First-principles data

We ran GGA-PBEsol on rock salt BaTe ((001) plane strained biaxially by +2%) and found that its bulk modulus B is 27 GPa. In experiments on unstrained BaTe (Fm-3m), the bulk modulus is 35.8 GPa. When defect chalcopyrite Al2HgSe4 [I-4] is calculated with DFT-LDA, the atomic volume is 24.4 Å3/atom. As measured, it has a volume of 24.99 Å³/atom (diffraction).